DFT results

We ran PET-MAD (a learned potential that was trained on r²SCAN), at its own relaxed structure and not DFT's on rutile TiO2 [P42/mnm] and found that its ΔEf is -3.32 eV per atom. In the lab, it shows a formation enthalpy of -944 kJ/mol (rutile, 298 K). We ran BEEF-vdW on spinel LiTi2O4 [Fd-3m, cubic] and found that its ΔEf is -2.87 eV per atom. We ran MS2 on SrMn2As2 [P-3m1, trigonal] and found that its ΔEf is -0.70 eV per atom. When HfAu [P4/nmm, tetragonal] is calculated with MACE-MPA-0 (a learned potential that was trained on PBE), at its own relaxed structure and not DFT's, the ΔEf is -0.55 eV per atom. We ran PBEsol on α-antimony(III,V) oxide and found that its ΔEf is -1.41 eV per atom. Measurements on it find a formation enthalpy of -214 kcal/mol for Sb2O4 (orthorhombic, 298 K). We ran vdW-DF3-opt2 on ytterbium monophosphide [Fm-3m, cubic] and found that its ΔEf is -1.26 eV per atom. When BaSn5 [P6/mmm, hexagonal] is calculated with PBE0, the ΔEf is -0.26 eV per atom. When spinel ZnCr2Se4 is calculated with r²SCAN+rVV10, the ΔEf is -0.86 eV per atom. When B2 rhodium aluminide [Pm-3m, cubic] is calculated with LAK, the ΔEf is -1.13 eV per atom. Experimentally, it has a formation enthalpy of -212.7 kJ/mol (powder, direct synthesis calorimetry). We ran PBE on Na2In2SiS6 [Cc, monoclinic] and found that its ΔEf is -0.86 eV per atom. When manganosite (manganese monoxide) is calculated with HSE06, the ΔEf is -1.89 eV per atom. In experiments on it, the formation enthalpy is -385.22 kJ/mol (manganosite, 298 K, calorimetry). We ran vdW-DF2 on tetragonal zinc phosphide and found that its ΔEf is -0.24 eV per atom. In the lab, it shows a formation enthalpy of -159.1 kJ/mol (298 K). We ran HSE06 on tricobalt tetrasulfide [Fd-3m, cubic] and found that its ΔEf is -0.62 eV per atom. Measurements on it find a formation enthalpy of -358.99 kJ/mol (298 K). When Ce3Ga3Ge2O10S3 [P-62c, hexagonal] is calculated with r²SCAN+D3, the ΔEf is -2.38 eV per atom. We ran r²SCAN on Mn3B4 [Immm, orthorhombic] and found that its ΔEf is -0.39 eV per atom. Experimentally, it has a formation enthalpy of -236.4 kJ/mol (orthorhombic, 298 K). When hexagonal germanium oxide is calculated with SCAN, the ΔEf is -1.73 eV per atom. In the lab, it shows a formation enthalpy of -551 kJ/mol, or -1.904 eV/atom (hexagonal, 298 K).